- HfTa2C3 (hafnium tantalum carbide) (Immm): WC density of states within about 0.4 eV of the Fermi energy 0.280 states/eV per atom
- rocksalt zirconium nitride: DFT (PBEsol) density of states within about 0.4 eV of the Fermi energy 0.324 states/eV per atom, modulus of rigidity (Hill average) 162.3 GPa, Young's modulus (Voigt–Reuss–Hill average) 405.8 GPa, elastic constant C11 600.1 GPa, elastic constant C12 105.9 GPa, elastic constant C44 121.7 GPa; vs lab value: shear modulus 157 GPa (cubic rocksalt), Young's modulus 510 GPa (fcc), C11 471 GPa (295 K, neutron scattering), C12 88 GPa (295 K, neutron scattering), C44 138 GPa (rock salt)
- Ba2CuH6 (barium copper hydride) (Cmce), O substituting for H (O_H) (site 3 of 3), O doping level: 4.17%: DFT (PBEsol) density of states within about 0.4 eV of the Fermi energy 0.168 states/eV per atom
- HfNbTi2O8 (P1): DFT (r2SCAN) (remark: doubtful) density of states within about 0.4 eV of the Fermi energy 0.284 states/eV per atom